Si5GeN8 (space group Cc) / DFT (r2SCAN) / V/N 11 Å³/atom
In2Cu3Sn2 (space group C2/m, monoclinic) / AM05 (remark: doubtful) / V/N 19 Å³/atom
Sb (space group Pm-3m), at 1 GPa / r²SCAN+rVV10 / V/N 29 Å³/atom; vs lab value: Sb (Pm-3m) at ambient pressure: volume 31.55 Å³/atom (diffraction)
AuCu3Sn4 (space group C2/m, monoclinic), biaxially strained by +0.8% in the (001) plane / DFT (r2SCAN) / V/N 20 Å³/atom
Si2COS (space group Cc, monoclinic), uniaxial strain ∥ [010]: -0.8% / DFT-PBEsol / V/N 16 Å³/atom
Mg2STe (space group P3m1), -2% biaxial strain in the (0001) plane / DFT-PBEsol / V/N 27 Å³/atom
ZnAl2S4 (space group I-4, tetragonal) / SevenNet-l3i5 (machine-learned potential) / V/N 21 Å³/atom; vs lab value: ZnAl2S4 (Fd-3m): volume 17.88 Å³/atom (diffraction)
HfZr2TiO8 (space group I-4), +1.5% biaxial strain in the (110) plane / DFT-PBE / V/N 11 Å³/atom